Computed values

At the PET-OMat-S (machine-learned potential) level, hexagonal diamond Sn (-2% (11-20) biaxial strain) (remark: without LO-TO splitting) shows a highest zone-center phonon of 189 cm⁻¹. When unstrained Sn (beta-Sn, body-centred tetragonal, I41/amd) is measured, the highest zone-centre phonon is 125.1 cm⁻¹ (300 K, Raman scattering).

According to PBEsol, Al₃As₂Sb [Imm2] (remark: doubtful) has a hole mass (harmonic mean over directions) of 0.214 m_e.

At the EAM (force field) level, Mo₂W₅Ta [Pm] shows a shear modulus (Hill average) of 135.3 GPa, a Young's modulus (Hill average) of 350.2 GPa, a Poisson's ratio (Hill average) of 0.294, a longitudinal speed of sound in a polycrystal of 5.272 km/s, a transverse speed of sound in a polycrystal of 2.848 km/s and an elastic Debye temperature of 374.9 K.

At the PBE0 level, smithsonite (ZnCO₃) [R-3c] shows a calculated smallest direct gap of 7.510 eV.

According to PBEsol, GaInSb₂ [P3m1] has a volume of 31.6 Å³ per atom.

According to PET-OMat-S (machine-learned potential), AgTlSe2 [R3m] has a shear modulus (Hill average) of 10.33 GPa, a Young's modulus (Hill average) of 28.45 GPa, an energy relative to the P3m1 structure of -2.84 meV/atom, a Poisson's ratio (Hill average) of 0.378, a longitudinal speed of sound in a polycrystal of 2.857 km/s and a transverse speed of sound in a polycrystal of 1.267 km/s.

At the LDA level, Hg2Zn4Se5Te [P3m1] shows a calculated band gap of 0.00 eV.

According to r2SCAN, GaSc₂Y₂N₅ [R3m] (remark: doubtful: it includes the strain energy of another functional's geometry) has a formation energy of -1.65 eV per atom.

According to PBEsol, Ga2AlAs3 [Cm] has a calculated band gap of 0.73 eV.

According to MACE-MPA-0 (machine-learned potential), RuCu₂Ti₃ [Pmmn] has a formation energy of -0.20 eV per atom.

According to PET-OMAD-S (machine-learned potential), ZnCuS₂ [Pmc2₁] has a bulk modulus of 81 GPa.

At the PBEsol level, InAgTe₂ [P-4m2] shows a bulk modulus of 45 GPa. Measurements on InAgTe2 (chalcopyrite, I-42d) find a bulk modulus of 29.6 GPa.

At the LDA level, hexagonal WC [P-6m2] shows a volume of 10.2 Å³ per atom. Experimentally, it has a volume of 10.38 Å³/atom (diffraction).

At the PBE level, a sheet of As4Se3S3 (-1% uniaxial strain along a shortest lattice vector) (remark: doubtful) shows an ionization energy of 5.60 eV.

According to WC, MnFe7 [Cmmm] (remark: doubtful: it includes the strain energy of another functional's geometry) has a formation energy of 0.02 eV per atom.

At the SevenNet-l3i5 (machine-learned potential) level, Ru₂LaBaO₆ [Fm-3m] (remark: without LO-TO splitting) shows a highest zone-center phonon of 600 cm⁻¹.

At the LDA level, BiZnCu₆ [Pmm2] ((010)-plane biaxial strain: +2%, cell clamped out of plane) shows a density of states within about 0.2 eV of the Fermi level of 0.288 states/eV per atom.

According to MACE-MPA-0 (machine-learned potential), Ti₂YbLaO₆ [P4/mmm] has a volume of 11.9 Å³ per atom.

At the HSE06 level, TaBiSr₂O₆ [R-3] (+1% (0001) biaxial strain) shows a calculated smallest direct gap of 3.378 eV.

According to GLLB-SC, Zn₂Pb₂SeSTe₂ [P3m1] has a calculated band gap of 1.41 eV.

According to MACE-MPA-0 (machine-learned potential), rocksalt NaH has a volume of 14.4 Å³ per atom. Measurements on NaH (Fm-3m) find a volume of 14.53 Å³/atom (diffraction).

According to PBEsol, AlSc₄YN₆ [P4mm] (+2% (001) biaxial strain) has an energy relative to the unstrained cell of 10.24 meV/atom and a mean in-plane stress, positive in tension of 7.244 GPa.

According to MACE-MPA-0 (machine-learned potential), AlY₂Sc₂N₅ [R3m] has a lowest optical phonon at the zone centre (negative if imaginary) of 93.45 cm⁻¹.

According to PET-OMat-S (machine-learned potential), In₄NP₂Sb [P-4m2] has a shear modulus (Hill average) of 24.45 GPa, a Young's modulus (Hill average) of 64.48 GPa, an elastic constant C11 of 93.27 GPa, an elastic constant C12 of 38.74 GPa, an elastic constant C13 of 48.25 GPa and an elastic constant C33 of 77.57 GPa.

According to PET-MAD-S 1.6 (machine-learned potential), Ru3AgS3 [P63/m] (remark: without LO-TO splitting) has a highest zone-center phonon of 405 cm⁻¹.

At the PET-OMat-S+D3(BJ) (machine-learned potential) level, wurtzite CdSe [P63mc] shows a lowest optical phonon at the zone centre (negative if imaginary) of 31.93 cm⁻¹.

At the r2SCAN level, rocksalt HfN shows a bulk modulus of 284 GPa. Experimentally, it has a bulk modulus of 260 GPa.

At the LDA level, Fe₂BiAlO₆ [R3] (in the unit cell of TiBiFe₂O₆) shows a magnetic moment of 0.00 μB per atom.

At the PBEsol level, AlTa₈HfC₆ [P-6m2] shows a density of states within about 0.4 eV of the Fermi level of 0.404 states/eV per atom.

According to PET-OMAD-S (machine-learned potential), bct Si [I4/mmm] has a shear modulus (Hill average) of 35.58 GPa, a Young's modulus (Hill average) of 93.37 GPa, an elastic constant C11 of 111.7 GPa, an elastic constant C12 of 72.28 GPa, an elastic constant C13 of 52.72 GPa and an elastic constant C33 of 172.4 GPa. Measurements on Si (Fd-3m) find a shear modulus of 66.2 GPa and a Young's modulus of 161 GPa (polycrystal, polysilicon).

At the r2SCAN level, CeRu4P12 [Im-3] shows a lowest optical phonon at the zone centre (negative if imaginary) of 83.85 cm⁻¹.

At the r2SCAN level, BiOF [Pbcm] shows a formation energy of -1.97 eV per atom.